Calculated properties

According to HSE06, a Se_P center in monoclinic SrPd3P (Pm, No. 6) (1-in-6 replacement) (remark: doubtful: it includes the strain energy of another functional's geometry) has a substitution energy E_sub of 0.42 eV. According to HSE12s, the (110) surface of HfTa3WC5 (I4mm) (8.9 Å film) has a theoretical band gap of 0.00 eV. At the r2SCAN+D3(BJ) level, orthorhombic TiNb12Al3 (Pmmm, No. 47) shows an average DOS within approximately ±0.4 eV of the Fermi level of 1.059 states/eV per atom. At the HLE17 level, the (001) surface of TaV2N (C2/m) (11.3 Å film) (remark: doubtful) shows an average DOS within approximately ±0.2 eV of the Fermi level of 0.638 states/eV per atom, a spin polarization near the Fermi level of 26.77 % and a largest single-site spin moment (m_max) of 2.674 μ_B. According to MGGAC, the Heusler HfPd2Al (110) surface (6.7 Å thick film) has an average DOS within approximately ±0.2 eV of the Fermi level of 0.431 states/eV per atom. According to r2SCAN, cubic HfPtCuIn (F-43m, No. 216) has an average DOS within approximately ±0.2 eV of the Fermi level of 0.343 states/eV per atom and an average Fermi velocity of 4.942 10⁵ m/s. According to WC, the (110) surface of La2PtAs (Cmcm) (8.1 Å film) has a theoretical band gap of 0.00 eV. According to r2SCAN+rVV10, S substituting for F in SrMnF6 (R-3m) (1 in 24) (remark: doubtful: the run may have ended in a false, metastable or unconverged electronic or spin state) has a total spin moment per cell of 13 μ_B. At the r2SCAN level, RuPdP (F-43m) shows an average DOS within approximately ±0.2 eV of the Fermi level of 0.388 states/eV per atom and an average Fermi velocity of 7.291 10⁵ m/s. At the HSE06 level, cubic La3TlC (Pm-3m, No. 221) shows an average DOS within approximately ±0.4 eV of the Fermi level of 0.481 states/eV per atom. According to PBEsol, 2H-tungsten(IV) telluride has a theoretical maximum gap around the Fermi energy of 0.808 eV and a theoretical HOMO-LUMO energy gap ΔE_HL of 0.808 eV. Experimentally, WTe2 (1T' monolayer, Pmn21) has a band gap of 0.06 eV (monolayer, film, doped, ARPES). At the r2SCAN level, the orthorhombic B5P2AsSb2 (010) surface (Imm2, No. 44) (3.4 Å thick film) shows an electron affinity χ of 3.99 eV. According to HSE03, the cubic BaSrIn (110) surface (F-43m, No. 216) (8.6 Å thick film) has an E_vac − E_F of 2.66 eV. According to PBEsol+SOC, a neutral Ti vacancy in BaTiN2 (P4/nmm) (32-atom cell) has a total spin moment per cell of 2.087 μ_B, a largest single-site spin moment (m_max) of 0.665 μ_B and a maximum absolute site-resolved orbital moment m_orb of 0.007 μ_B. At the PBEsol level, a neutral Pd-on-Mg antisite in SrMgPdZn (R3m) (32-atom cell) shows an average DOS within approximately ±0.4 eV of the Fermi level of 0.459 states/eV per atom. At the optB88-vdW level, the (100) surface of Y2Rh2Zn (C2/c) (9.5 Å film) (remark: doubtful: it includes the strain energy of another functional's geometry) shows an E_surf of 1.46 J m⁻².